Calculated properties

Compound & Symmetry & Theory & Shear modulus G [GPa] & E-modulus [GPa] & measured \\
\hline
Ta2NbC2 & R-3m & r2SCAN & 173 & 430 & - \\
Mo7Cr intermetallic & R-3m, rhombohedral & r2SCAN & 121 & 310 & - \\
Ta2VB4 & Immm & r2SCAN & 221 & 530 & - \\
Y6Ni2Pt intermetallic & Immm, orthorhombic & r2SCAN & 26 & 70 & - \\
copper silicide (Cu15Si4) & I-43d, cubic & r2SCAN & 63 & 168 & - \\
niobium gallium carbide (Nb4GaC2) & Cmcm, orthorhombic & PBEsol & 109 & 283 & - \\
Ag2ZnGeTe4 & I-4, tetragonal & r2SCAN & 17 & 45 & - \\
thallium sulfide (Tl2S) & P31m, trigonal & r2SCAN+rVV10 & 11 & 28 & - \\
Li2Zn3Ge6O16 & P21 & r2SCAN & 71 & 184 & - \\
sodium gallium oxide (NaGaO2) & R-3m, rhombohedral & r2SCAN & 84 & 210 & - \\
Y2CuSi & Amm2 & r2SCAN+rVV10 & 50 & 123 & - \\
Sn7SiO16 & Immm & r2SCAN & 103 & 266 & - \\
Ga4Sb3N & P-43m, cubic & r2SCAN & 14 & 39 & - \\
YFe & Cmcm & r2SCAN & 33 & 83 & - \\
Li2Ni3SnO8 & C2/m & r2SCAN+U & 64 & 164 & - \\
Sc2OsAl intermetallic & P4/mmm, tetragonal & r2SCAN & 72 & 179 & - \\
rhombohedral Bi2Te3 & R-3m & r2SCAN+rVV10 & 18 & 45 & shear modulus 18 GPa (polycrystal, 300 K, resonant ultrasound), Young's modulus 32 GPa \\
MgHg2Te2S & Cmc21, orthorhombic & r2SCAN+rVV10 & 14 & 38 & - \\
LaRhGa3 intermetallic & I4mm, tetragonal & r2SCAN & 33 & 88 & - \\
full-Heusler Fe2TiSi & - & r2SCAN+rVV10 & 175 & 428 & - \\
platinum telluride (Pt5Te4) & P21/c, monoclinic & LDA & 40 & 110 & - \\
ReSi23O48 & P1, triclinic & r2SCAN & 16 & 42 & - \\
strontium lanthanum copper selenide (SrLaCuSe3) & Pnma, orthorhombic & r2SCAN & 30 & 75 & - \\
CsPbIBr2 & Pnma, orthorhombic & r2SCAN+rVV10 & 7 & 19 & - \\